First-principles data

Calculations on CoGaNa2O4 (R-3m) with r2SCAN+U yield a volume of 10 Å^3/atom. Calculations on Ca3MgSe4 (P4/mmm) with r2SCAN+rVV10 yield a volume of 25 Å^3/atom. With r2SCAN+U, we obtain for CuMnNiO4 (P4_322) a volume of 10 Å^3/atom. With DFT (LDA), we obtain for AlN2Ti (R-3m) a volume of 9 Å^3/atom. Calculations on Na2ZnBr4 (Pnma) with r2SCANh yield a volume of 30 Å^3/atom. Measurements on it find a volume of 29.81 Å³/atom (diffraction). With r2SCAN+U, we obtain for Ba2CoO4 (Pnma) a volume of 17 Å^3/atom. Experiment gives Ba2CoO4 (Pnma) a volume of 16.52 Å³/atom (diffraction). With DFT-r2SCAN, we obtain for β-HTa2 (C222) a volume of 13 Å^3/atom. With DFT-PBEsol, we obtain for GaO4Sb (Cmmm) a volume of 11 Å^3/atom. Calculations on andalusite-type Al2GeO5 with DFT-HSE06 yield a volume of 11 Å^3/atom. Calculations on TiV2Mo3B4 (Amm2) with DFT-r2SCAN yield a volume of 11 Å^3/atom. Calculations on AuInMg (F-43m) with r2SCAN+rVV10 yield a volume of 22 Å^3/atom. With DFT-r2SCAN, we obtain for Cu3As (Pm-3m) a volume of 13 Å^3/atom. In experiments on Cu3As (P-3c1), the volume is 13.48 Å³/atom (diffraction). With DFT-r2SCAN, we obtain for C48Cr47Te (P-62m) (spin polarisation off) a volume of 8 Å^3/atom. Calculations on B4Mg (Pnma) with r2SCAN+rVV10 yield a volume of 9 Å^3/atom. Measurements on it find a volume of 9.04 Å³/atom (diffraction). Calculations on zeta-CoZn13 with DFT-r2SCAN yield a volume of 14 Å^3/atom. In the lab, it shows a volume of 14.32 Å³/atom (diffraction). Calculations on Ba4C2CuLiO10 (I-42m) with r2SCAN+U yield a volume of 14 Å^3/atom. Calculations on CSi7 (P-43m) with B3LYP yield a volume of 18 Å^3/atom. With DFT-r2SCAN, we obtain for orthorhombic NaO3Ta (Pnma) a volume of 12 Å^3/atom. Experimentally, it has a volume of 11.74 Å³/atom (diffraction). With r2SCAN+rVV10, we obtain for InO6Y3 (R-3) a volume of 14 Å^3/atom. With r2SCAN+rVV10, we obtain for Mo2SeS3 (P3m1) a volume of 19 Å^3/atom. With r2SCANh, we obtain for Bi7Cd16LuO48Sb8 (R3) a volume of 14 Å^3/atom. With DFT-r2SCAN, we obtain for Hf6In2N (Fm-3m) a volume of 19 Å^3/atom. Calculations on B90MnTa44 (C2/m) with DFT-r2SCAN yield a volume of 9 Å^3/atom. Calculations on Ga3LuN20O56 (I-4) with HSE06+D3 yield a volume of 13 Å^3/atom.